DFT results

formula; space group; case; method; remark; result; experiment
Re4S2Se3Te3; P3m1; -; r2SCAN+rVV10; -; volume 21.3 Å³/atom; -
tetragonal CdMgTe2; #115; -0.8% uniaxial strain along [001]; PBEsol; doubtful: the differences between the cells may be largely numerical noise or rounding; lowest optical phonon at the zone centre (negative if imaginary) 45.60 cm⁻¹; -
tetragonal potassium tetrafluoroaluminate; #119; on the lattice of KGaF4; B3LYP; -; calculated band gap 9.01 eV; -
trigonal potassium aluminum molybdate; #164; at 1.5 GPa; r²SCAN; -; calculated smallest direct gap 4.383 eV; -
In2GaAlN4; P3m1; P3m1 order with 40% unlike pairs; GFN1-xTB (tight binding); -; volume 14.9 Å³/atom; -
L12 trinickel silicide; -; -; PBE; doubtful; density of states within about 0.2 eV of the Fermi level 0.465 states/eV per atom; -
tetragonal Sn4PbS5; #139; on the lattice of PbSn4Se5; r²SCAN; doubtful: a control may not isolate what it is meant to, or may not be quite as described; calculated smallest direct gap 0.277 eV; -
AgCuPdSn; R3m; -; PET-OMat-S (machine-learned potential); -; volume 16.8 Å³/atom; -
monoclinic La8N4S3Se3; #6; -2.25% biaxial strain in the (001) plane; HSE06@PBE; -; calculated smallest direct gap 2.374 eV; -
rhombohedral PbSi4C5; #160; -1.2% biaxial strain in the (0001) plane; PBE; -; "hole mass (harmonic mean over directions) 0.599 m_e; energy relative to the unstrained cell 5.026 meV/atom; mean in-plane stress, positive in tension -5.749 GPa"; -
cubic strontium selenate; #216; -; SevenNet-0 (machine-learned potential); -; formation energy -1.37 eV/atom; SrSeO4 (P21/c): formation enthalpy = -1143 kJ/mol, or -1.974 eV/atom (298 K)
ilmenite cadmium metastannate; -; -; PBEsol; -; energy relative to the Cm structure -116.7 meV/atom; -
orthorhombic GaZn3; #71; -; LDA; -; calculated band gap 0.00 eV; -
tetragonal LiCaO2; #123; -; PBEsol; -; "density of states within about 0.4 eV of the Fermi level 0.636 states/eV per atom; highest zone-centre vibration of the computed cell 657.7 cm⁻¹"; -
tetragonal MnNaP; #129; -; PET-OMat-S (machine-learned potential); -; volume 16.7 Å³/atom; -
B1 lithium hydride; -; -1.2% biaxial strain in the (111) plane; PBE+D2; -; volume 6.8 Å³/atom; unstrained LiH (Fm-3m): volume = 8.45 Å³/atom (diffraction)